First-principles data

[MS2] Be2SiO4 in R-3: mean atomic volume = 9 Å^3/atom; vs measured: volume = 8.82 Å³/atom (diffraction)
[vdW-DF3-opt2] strontianite (SrCO3) in Pnma: mean atomic volume = 13 Å^3/atom; vs measured: volume = 12.76 Å³/atom (diffraction)
[PBE+D3] LiYbW2O8 in P2/c: mean atomic volume = 12 Å^3/atom; vs measured: volume = 11.82 Å³/atom (diffraction)
[PBE0] In3Gd in Pm-3m, No. 221: mean atomic volume = 25 Å^3/atom